Calculated properties

When zincblende GaN in F-43m (at 4 GPa) is calculated with PBEsol, the bulk modulus is 206 GPa. In experiments on GaN (4-coordinated) at ambient pressure, the bulk modulus is 189 GPa.

We ran LDA on CsCl-type CoFe (+2.4% uniaxial deformation along [001]) and found that its density of states within about 0.2 eV of the Fermi level is 0.950 states/eV per atom, its mean Fermi velocity is 3.047 10⁵ m/s, its spin polarisation near the Fermi level is -65.40 %, its largest spin moment on one atom is 2.529 μB, its energy relative to the unstrained cell is 1.863 meV/atom and its uniaxial stress, positive in tension is 2.522 GPa. As measured, unstrained CoFe (Pm-3m) has an ordered moment of 2.8 μB (for Fe, ordered alloy, approximate, neutron diffraction and magnetization).

When NbS<sub>4</sub>Se<sub>4</sub>TaW<sub>2</sub> in P-6m2 is calculated with PBE+D3(BJ), the volume is 19.3 Å³/atom.

We ran PBEsol on Mg2SO in P4/mmm (+1% biaxial strain in the (001) plane) (remark: without LO-TO splitting) and found that its highest zone-center phonon frequency is 496 cm-1.

We ran r2SCAN on Ag<sub>3</sub>In in P-3m1 (biaxial ε<sub>∥</sub> = -2.4%, (0001) plane) and found that its calculated band gap is 0.00 eV.

When NiPd<sub>2</sub>PtSi<sub>4</sub> in Pm (biaxial ε<sub>∥</sub> = -2%, (010) plane) is calculated with PBEsol, the longest distance from Ni to its first shell of neighbours is 2.809 Å and the strain normal to the (010) plane is 2.677 %.

We ran PBE on Ta3WMo4N4 in P4mm (+0.75% biaxial strain in the (001) plane) and found that its calculated band gap is 0.00 eV.

When ordered Sc<sub>0.8</sub>Al<sub>0.2</sub>N in R-3m (-2.4% uniaxial deformation along [0001]) is calculated with PET-MAD-S 1.6 (machine-learned potential), the volume is 10.5 Å³/atom.

When MnRu in Pm-3m is calculated with PET-OMat-S (machine-learned potential), the formation energy is 0.00 eV/atom.

When a sheet of MoS3 is calculated with PBEsol, the hole mass (harmonic mean over directions) is 1.302 m_e.

We ran PBEsol on Mn3Ge in Pm-3m and found that its density of states within about 0.2 eV of the Fermi level is 1.101 states/eV per atom, its spin polarisation near the Fermi level is 62.26 % and its largest spin moment on one atom is 1.672 μB. In experiments on Mn3Ge (D0_19, P63/mmc), the ordered moment is 2.4 μB (for Mn, 77 K, composition Mn3.4Ge).

When a two-dimensional crystal of BrTl (under an in-plane biaxial strain of +1.6%) is calculated with HSE06@PBE, the ionization energy is 6.21 eV.

We ran PET-MAD-S 1.6 (machine-learned potential) on In<sub>2</sub>O in Pn-3m and found that its volume is 20.6 Å³/atom.

When a two-dimensional crystal of SSeTi (uniaxial strain of +1.2% in the sheet plane, transverse to the shortest primitive vector) is calculated with MACE-MPA-0 (machine-learned potential), the energy relative to the unstrained cell is 1.158 meV/atom and the uniaxial stress, positive in tension is 0.870 N/m.

When NbOTe in Pmn2<sub>1</sub> is calculated with r2SCAN (remark: doubtful: it includes the strain energy of another functional's geometry), the formation energy is -1.38 eV/atom.

We ran HSEsol on ordered Mo<sub>0.5</sub>W<sub>0.5</sub>O<sub>2</sub> in Pc and found that its calculated band gap is 0.00 eV.

We ran rev-vdW-DF2 on HgGe$_2$SnTe$_5$ in #156 and found that its density of states within about 0.2 eV of the Fermi level is 0.582 states/eV per atom.

When LaLiO<sub>6</sub>Ti<sub>2</sub> in I-42m (at 9 GPa) is calculated with PBEsol (remark: doubtful), the mean electron effective mass is 0.74 m_e.

When Cd4Te3Se in P-43m is calculated with revTPSS, the hole mass (harmonic mean over directions) is 0.172 m_e.

We ran PBE on Cl<sub>6</sub>CsGe<sub>2</sub>Rb in Pm (+1.6% uniaxial deformation along [100]) (remark: doubtful) and found that its hole mass (harmonic mean over directions) is 2.492 m_e.

We ran PBE on AgCo<sub>2</sub> in I4/mcm (with the lattice vectors of Co<sub>2</sub>Cu) and found that its net magnetic moment is 1.05 μB/atom.

When AlB2-type HfB2 in P6/mmm (+0.8% biaxial strain in the (0001) plane) is calculated with PW91, the volume is 10.1 Å³/atom. Measurements on unstrained HfB2 (P6/mmm) find a volume of 9.90 Å³/atom (diffraction).

We ran PBE+D3(BJ) on Mo<sub>2</sub>O<sub>11</sub>V<sub>2</sub> in R-3m and found that its lattice constant a is 5.429 Å, its lattice constant c is 24.84 Å, its density is 3.691 g/cm³ and its mean distance to the nearest neighbour is 1.774 Å.

We ran r2SCAN on CoCuInPd in F-43m (with the lattice vectors of CoNiCuIn) and found that its net magnetic moment is 0.41 μB/atom.

We ran PBE on wurtzite InSb in P6<sub>3</sub>mc (biaxial ε<sub>∥</sub> = +1.2%, (11-20) plane) and found that its energy relative to the unstrained cell is 1.728 meV/atom and its mean in-plane stress, positive in tension is 0.867 GPa.

We ran PBEsol on MoN<sub>2</sub>Nb in P-6m2 (at 2.5 GPa) and found that its volume is 10.2 Å³/atom.

When Co<sub>12</sub>TaTi<sub>3</sub> in R-3m is calculated with EAM (force field), the shear modulus (Hill average) is 61.81 GPa, the Young's modulus (Hill average) is 165.1 GPa, the elastic constant C11 is 274.5 GPa, the elastic constant C12 is 124.5 GPa, the elastic constant C13 is 103.2 GPa and the elastic constant C33 is 293.8 GPa.

When AuO<sub>2</sub>Sc in P6<sub>3</sub>/mmc (biaxial ε<sub>∥</sub> = +1.5%, (0001) plane) is calculated with PBEsol (remark: doubtful), the mean electron effective mass is 0.70 m_e.

When Ba<sub>2</sub>Sb in I4/mmm ([110], [001] shear strain component = +5.4%) is calculated with PBE, the mean distance to the nearest neighbour is 3.576 Å, the shortest distance from Sb to its first shell of neighbours is 3.545 Å and the longest distance from Sb to its first shell of neighbours is 3.949 Å.

We ran PBEsol on Sr3ZrOsO7 in I4mm (remark: doubtful) and found that its largest spin moment on one atom is 0.108 μB.

We ran PBEsol on MnRuAs in P-62m and found that its density of states within about 0.2 eV of the Fermi level is 0.512 states/eV per atom, its spin polarisation near the Fermi level is -28.84 % and its largest spin moment on one atom is 3.518 μB.

When GeZn<sub>5</sub> in R32 is calculated with PET-OMat-S (machine-learned potential) (remark: doubtful: it relaxed to a cell whose proportions differ from the given one's by over 8%), the formation energy is 0.08 eV/atom.